Crystal; Symmetry; System; Functional; Remark; Calculated direct gap Eg,dir [eV]; measured
zinc-blende BP(110) surface; F-43m; 8.0 Å thick film; HSE06@PBE; -; 2.104; BP (F-43m): smallest direct gap = 4.25 eV (film, photo- and electroreflectance)
theta-Al2O3(100) surface; C2/m; 5.7 Å thick film; PBE; -; 4.285; bulk Al2O3 (R-3c): band gap = 8.8 eV
GeSb2SeTe3; R3m; atomically thin sheet, 2-layer; r2SCAN; doubtful: the gap is so narrow that the bands may be crossed or inverted; 0.113; -
Pb2SnSe2Te(100) surface; Imm2; 8.7 Å thick film; PBEsol; -; 0.519; -
wurtzite AlAs; P63mc; (10-10) surface, 7.0 Å film; HSE06@PBE; -; 2.520; bulk AlAs (F-43m): smallest direct gap = 3.02 eV (300 K)
monoclinic ZrO2(010) surface; P21/c; 7.9 Å thick film; PBE; -; 2.043; bulk ZrO2 (monoclinic, P21/c): smallest direct gap = 5.3 eV (electron energy loss spectroscopy)
YCuOTe(11-20) surface; P3m1; 4.0 Å thick film; PBE; -; 2.227; -
Pb4CdSTe4(11-20) surface; R3m; 6.6 Å thick film; r2SCAN; -; 0.610; -
B1 GaN(001) surface; -; 12.8 Å thick film; HSE06; -; 2.709; bulk GaN (hexagonal, P63mc): band gap = 3.4 eV
In5GaSe6; Cm; -; LDA; -; 0.243; -
YGaAlN3; P21; -; PBE; -; 2.591; -
Y3In2N5; R-3m; (11-20) surface, 3.4 Å film; HSE06; -; 1.536; -
MgZn4S5; R3m; -; HSEsol; -; 3.351; -
Bi2Te2Se; R-3m; sheet, 2 layers; HSE06@PBE; -; 0.815; Bi2Te2Se (R-3m): band gap = 0.3 eV (n-type)
Ga3PAs2; Imm2; (010) surface, 12.0 Å film; HSE06; -; 1.980; -
rock-salt CaTe; Fm-3m; -; HSE06; -; 3.504; -
Sc2InN3; -; (001)-oriented slab, film thickness ~10 Å, {110}-oriented with respect to the parent cubic axes, Y in place of the outermost Sc; HSE06; -; 1.315; -
InGa2AlS6; Cm; atomically thin sheet, number of layers: 1; vdW-DF2; -; 1.077; -
BN; Fmm2; atomically thin sheet, number of layers: 1; PBE; -; 4.686; BN (hexagonal layered, P63/mmc): smallest direct gap = 6.36 eV (film, 300 K, photocurrent excitation spectroscopy)
BeCdSn2P4; I-4; (100) surface, 8.5 Å film; HSE06@PBE; -; 1.542; -
orthorhombic perovskite NaMgF3; -; -; r2SCAN; -; 8.046; -
In3PAsSb(010) surface; Cm; 4.4 Å thick film; PBEsol; -; 1.528; -
germanane (GeH); P-3m1; -; PBE0@PBE; -; 2.333; -
GeI2; R-3m; sheet, 3 layers; PBE0@PBE; -; 3.450; bulk GeI2 (P-3m1): band gap = 2.59 eV (optical measurement)
wurtzite ZnS; P63mc; -; PBEsol; -; 2.155; band gap = 3.91 eV (2H, 2 K, gap at Gamma)
BaCuTeF; P4/nmm; -; PBEsol; -; 0.631; band gap = 2.3 eV
HfZrO4; Pmmn; -; BLYP; -; 4.191; -
altaite (PbTe); -; (001) surface plane, 16.1 Å thick film; LAK; -; 1.138; bulk PbTe (rocksalt, Fm-3m): smallest direct gap = 0.32 eV (300 K)
wulfenite (PbMoO4); I41/a; (001) surface plane, 15.4 Å thick film; r2SCAN+rVV10; -; 2.944; -
InGaZnO4; R3m; -; HSE06; -; 2.958; InGaZnO4 (R-3m): band gap = 3.27 eV (powder, optical gap)
W2SSe3; Pmc21; atomically thin sheet, 2-layer; r2SCAN; -; 1.452; -
WSSe; P-3m1; atomically thin sheet, 4-layer; r2SCAN+D3(BJ); -; 1.784; WSSe (alloy, P63/mmc): optical gap = 1.77 eV (1 layer, micro-photoluminescence peak)